Crystal  Space group  Case  Method  Remark  Result  experiment
Rb2SiF6 (rubidium hexafluorosilicate)  Fm-3m, cubic  (110) face, 9.2 Å film  HSE06@PBE  -  VBM depth below vacuum 9.88 eV  -
MoCrW2O12  Cm, monoclinic  -  r²SCAN+rVV10  -  cell volume per atom 12.0 Å³ per atom  -
wurtzite cadmium sulfide  P63mc, hexagonal  neutral Cd vacancy, 36-atom cell  PBE  doubtful: the moment doesn't fit the electron count, so bands are partly filled on this k-mesh  net spin magnetic moment per cell 1.248 Bohr magnetons; highest spin moment of any atom 0.155 Bohr magnetons  -
NiCoIrSi6  Imm2, orthorhombic  -  PBE  -  density of states within about 0.4 eV of the Fermi energy 0.254 states/eV per atom  -
BiNaAsBr  R3m, rhombohedral  atomically thin sheet, 1 layer  LDA  doubtful  VBM depth below vacuum 4.42 eV  -
ScAlO3 (scandium aluminate)  R3c, rhombohedral  -  MACE-MPA-0 (machine-learned potential)  -  elastic constant C44 101.5 GPa; max. Γ phonon freq. (computed cell) 693.9 cm-1; Voigt-Reuss-Hill Poisson ratio ν_VRH 0.260; longitudinal wave speed cL in a polycrystal 8.927 km s⁻¹; polycrystalline transverse sound velocity 5.085 km s⁻¹; θD^el 780.6 K  ScAlO3 (Pnma): transverse speed of sound 4.86 km/s (polycrystal, bulk density 4.15 g/cm3); ScAlO3 (perovskite, Pnma): longitudinal speed of sound 10.08 km/s (isotropic aggregate value)
NbZrCN (11-20) surface  R3m, rhombohedral  9.6 Å film  rev-vdW-DF2  -  WF 3.53 eV  -
3C-silicon carbide (110) surface  -  7.8 Å film, hydrogen-capped  PBE  -  VBM depth below vacuum 5.11 eV  -
cubic SrTiO3  Pm-3m  -  RPBE  -  cell volume per atom 12.6 Å³ per atom  volume 11.85 Å³/atom (diffraction)
2H-molybdenum ditelluride  P63/mmc, hexagonal  neutral Te vacancy, 24-atom cell  GLLB-SC  -  calculated widest gap in the density of states around EF 0.338 eV; calculated energy separation between the highest filled and lowest empty states 0.338 eV  undoped MoTe2 (P63/mmc): band gap 1.0 eV (single crystal, resistivity versus temperature)
ZrO2  Pca21  neutral O vacancy (4-fold site), 24-atom cell, Zr-rich  LDA  doubtful: it includes the strain energy of another functional's geometry  E_f 0.83 eV  -
Ta3CN2  Amm2  (010) surface, 18.3 Å film  PET-OMat-S (machine-learned potential)  -  surface formation energy 2.75 J/m^2  -
GaAlO3  Pm, monoclinic  -  PW91  doubtful: it includes the strain energy of another functional's geometry  ΔEf -2.40 eV per atom  -
AgAl  P4/mmm, tetragonal  neutral Ag antisite on the Al site (next to 12 Al), 24-atom cell  r2SCAN  doubtful  density of states within about 0.4 eV of the Fermi energy 0.291 states/eV per atom  -
pyrite copper ditelluride  -  neutral Cu antisite on the Te site, 24-atom cell, Te-rich  optB88-vdW  doubtful: it includes the strain energy of another functional's geometry  E_f 0.81 eV  -
GeSiO4 (110) surface  C2221, orthorhombic  10.2 Å film  vdW-DF-cx  doubtful: a label or description may not fit the structure that was computed  VBM depth below vacuum 8.46 eV  -